Calculated properties

According to DFT-HSE06, As2BaO11Ta2 in R-3m ((11-20) plane strained biaxially by +1.2%) has a theoretical Eg^dir of 4.379 eV.
At the MN15 level, AlB2N3 in Imm2 (at a pressure of 8 GPa) shows a theoretical Eg^dir of 6.501 eV.
According to GW (G0W0 from LDA), AlN in Fm-3m (-1% biaxial strain in the (110) plane) has a theoretical Eg^dir of 7.600 eV. In experiments on AlN (F-43m), the smallest direct gap is 5.93 eV (film, spectroscopic ellipsometry).
At the DFT-HSE06 level, MgTe6Zn5 in P3m1 ((10-10) plane strained biaxially by -1.6%) shows a theoretical Eg^dir of 2.285 eV.
According to optB88-vdW, O7P2Sr2 in C2/m has a theoretical Eg^dir of 5.064 eV.
According to DFT-HSE06, Li2Zn2AsP in Cm (+2.4% uniaxial strain along [100]) has a theoretical Eg^dir of 1.717 eV.
At the DFT (LDA) level, Ge5Si3 in Cm (-1% biaxial strain in the (010) plane) shows a theoretical Eg^dir of 0.521 eV.
At the HISS+SOC level, Mg2SSe3Zn2 in R3m (in the unit cell of Cd2Zn2SSe3) shows a theoretical Eg^dir of 2.855 eV.
At the DFT-HSE06 level, kesterite-type Cu2S4SnZn ((001) plane strained biaxially by -1.2%) shows a theoretical Eg^dir of 1.343 eV.
At the DFT-HSE06 level, BaHfO8V2 in P-3m1 ((10-10) plane strained biaxially by +2%) shows a theoretical Eg^dir of 4.538 eV.
At the DFT-HSE06 level, Ag2GeS2Se2Zn in Fmm2 shows a theoretical Eg^dir of 1.110 eV.
At the vdW-DF-cx level, AlO6Sr2V in Fm-3m shows a theoretical Eg^dir of 1.303 eV.